Simulation summary

## monoclinic Hf$_3$S$_4$Te$_2$ (C2/m), +2% biaxial strain in (100), no Poisson relaxation
HSE06+D3(BJ) results
calculated E$_g$: 0.00 eV

## hexagonal Ti$_6$CuSn$_2$ (P-62m)
GGA-PBEsol results
DOS near E$_F$ (about ±0.2 eV): 1.067 states/eV per atom
G$_{VRH}$: 54.48 GPa
Young's modulus (Voigt–Reuss–Hill average): 142.7 GPa
C11: 204.8 GPa
C12: 85.83 GPa
C13: 106.2 GPa

## monoclinic Pt$_8$SnGe (C2/m)
r2SCAN meta-GGA results
remark: without LO-TO splitting
highest-frequency Γ mode without LO–TO splitting: 240 cm-1

## tetragonal LiCuIn$_2$Te$_4$ (I-42m)
GGA-PBEsol results
ΔE$_f$: -0.39 eV/atom

## tetragonal HfFeNiSi$_2$ (I-4m2)
optPBE-vdW results
ΔE$_f$: -0.61 eV/atom

## rhombohedral SrSb$_2$SnO$_6$ (R3), uniaxial strain ∥ [0001]: +3%
r2SCAN meta-GGA results
remark: doubtful
frequency of the lowest Γ-point optical mode (negative values denote imaginary frequencies): 54.31 cm-1
average high-frequency dielectric constant: 3.487
directionally averaged long-wavelength refractive index: 1.867
double refraction (n$_e$ − n$_o$): -0.034

## tetragonal La$_3$LuCu$_4$O$_4$ (I4mm)
GGA-PBEsol results
ΔE$_f$: -1.77 eV/atom

## tetragonal NbPdGa (I4mm)
SevenNet-l3i5 (machine-learned potential) results
frequency of the lowest Γ-point optical mode (negative values denote imaginary frequencies): 113.8 cm-1

## orthorhombic Ni$_3$Au$_3$Ag$_2$ (Fmm2)
GGA-PBEsol results
remark: doubtful
DOS near E$_F$ (about ±0.4 eV): 1.185 states/eV per atom
spin polarization P close to the Fermi level: -34.65 %
largest on-site spin moment: 0.340 Bohr magnetons
ΔH$_{mix}$ relative to Au$_3$Ag (Pmm2) and Ni$_3$Ag (Pmm2): 59.20 meV per atom

## orthorhombic N (C222$_1$), at a pressure of 2 GPa
vdW-DF3-opt1 results
remark: without LO-TO splitting
highest-frequency Γ mode without LO–TO splitting: 2373 cm-1
experiment: N2 (Pa-3) at ambient pressure: highest zone-centre phonon = 2328 cm⁻¹ (Raman)

## Ga5N2P2As (R3m)
r2SCAN meta-GGA results
ΔE$_f$: -0.27 eV/atom

## CsNa2Bi (Pmmn), at 6 GPa
HSE06 hybrid DFT results
cell volume per atom: 27.7 A^3/atom